compound	symmetry	case	experimental value	method	result
Zn₂SnSb₂(601) slab	#12	-	-	r²SCAN+rVV10	E_surf 0.59 J m-2
Fe₈Ni₁₂Al₃B₆	#225	-	-	r²SCAN	volumetric mass density 7.37 g/cm3; energy relative to competing phases 134 meV/atom; cohesive energy 5.08 eV per atom; density of states at the Fermi level 0.77 per eV per atom
NaCaOsReO₆	#4	-	-	HSE	atomic volume 11.3 Å³ per atom
Sr3RuO5	P4/nbm	-	-	r²SCAN	volumetric mass density 5.58 g/cm3; energy relative to competing phases 34 meV/atom; cohesive energy 5.34 eV per atom; density of states at the Fermi level 0.19 per eV per atom
NiSeO₃	#62	-	-	r²SCAN+U	maximal altermagnetic spin-splitting energy 0.16 eV; mean altermagnetic band splitting 0.025 eV; E(lowest non-altermagnetic order) − E(lowest altermagnetic order) 3.0 meV per magnetic atom
PtO(NO₃)₂	#67	-	-	r²SCAN+rVV10	ΔEf -0.20 eV per atom
CaCr₆Sn	#51	-	-	r²SCAN	maximum local moment m_max 3.00 μB; net magnetization 0.00 T; abs(P(EF)) 0.00 %
MgVO3	Imma	double counting: following, bands: r2scan, kelvin: 600	-	r²SCAN+DMFT at 600 K	magnetic-ion PDOS normalized to the total DOS at the poorer DMFT gap edge (0 when the gap is absent or determined by a wide band) 78 %
V₄ZnSi₃	#140	-	-	r²SCAN	volumetric mass density 5.60 g/cm3; energy relative to competing phases 60 meV/atom; cohesive energy 4.73 eV per atom; density of states at the Fermi level 0.40 per eV per atom
Pd₂SeS	#132	no spin	-	r²SCAN+rVV10	calculated band gap Eg 0.00 eV
Nb₅Si₂	#64	-	-	r²SCAN	atomic volume 16.7 Å³ per atom
YBe[BO₃(OH)](OH)	#4	-	-	HSE	calculated minimum direct band gap 6.84 eV
TaMn	#166	-	-	r²SCAN+DMFT at 600 K with a fixed double counting, paramagnetic	calculated paramagnetic-phase band gap from dynamical mean-field theory 0.0 eV; largest equal-time local moment ⟨m_z²⟩^(1/2) from dynamical mean-field theory (DMFT) 2.14 μB; DMFT long-time local moment along one axis in the paramagnetic state, maximum over sites 0.76 μB
beta-Mg3As2	P-3m1	-	Mg3As2 (Pn-3m): volume 22.70 Å³/atom (diffraction)	r²SCAN+rVV10	atomic volume 21.0 Å³ per atom
ZrTi₃Mo₂Fe₁₂(10-11) slab	#189	-	-	r²SCAN	E_surf 2.57 J m-2
CH₂ClF	#4	-	volume 13.39 Å³/atom (30 K, diffraction)	rev-vdW-DF2	atomic volume 13.4 Å³ per atom
rock-salt TiC	-	-	density 4.94 g/cm³ (fcc), cohesive energy 328 kcal/mol	r²SCAN	volumetric mass density 4.91 g/cm3; energy relative to competing phases -48 meV/atom; cohesive energy 7.13 eV per atom; density of states at the Fermi level 0.12 per eV per atom
Ca₂CoRh₄B₄	#69	-	-	r²SCAN	magnetic moment per atom 0.00 μ_B/atom
ScIrSbTe₅	#129	-	-	r²SCAN+rVV10	volumetric mass density 7.50 g/cm3; energy relative to competing phases 314 meV/atom; cohesive energy 3.71 eV per atom; density of states at the Fermi level 0.43 per eV per atom
Pb₃O₂	#67	-	-	r²SCAN+rVV10	magnetic moment per atom 0.00 μ_B/atom
Tl2Bi2Te	R-3m	-	-	r²SCAN	B0 21 GPa
TiCoZnSb₂	#8	-	-	r²SCAN+rVV10	ΔEf -0.35 eV per atom
LaRuSiO5	C2/c	-	-	r²SCAN	magnetic moment per atom 0.00 μ_B/atom
GaV₂O₅	#2	-	-	r²SCAN+U	atomic volume 10.3 Å³ per atom
YV₅Co₃	#47	-	-	r²SCAN	ΔEf -0.11 eV per atom
Ca4AuSb3	P21/m	-	-	r²SCAN	atomic volume 31.4 Å³ per atom
Cs₂TlMnCl₆	#123	-	-	r²SCAN+rVV10	ΔEf -1.81 eV per atom
CuThZrN3	Pnma	no spin	-	r²SCAN	ΔEf -1.29 eV per atom
Ca₂GaSnN₃	#14	-	-	r²SCAN	calculated band gap Eg 1.28 eV
ZrCo₂Rh₅	#123	-	-	r²SCAN	maximum local moment m_max 2.30 μB; net magnetization 0.00 T; abs(P(EF)) 0.00 %; FM stabilisation energy against the most favourable competing order -35.7 meV per magnetic atom
CoSn	R-3m	-	CoSn (P6/mmm): formation enthalpy -7 kcal/mol (298 K)	r²SCAN	ΔEf 0.15 eV per atom
Sn₅Ge₄	#166	-	-	r²SCAN	ΔEf 0.14 eV per atom